How well do first-principles methods describe C5H5CoN2S2 (P21/c)?

### Volume
| source | value | notes |
|---|---|---|
| r2SCAN+rVV10 | 11.55 Å³/atom | calculated |
| measured | 12.05 Å³/atom | 150 K, diffraction |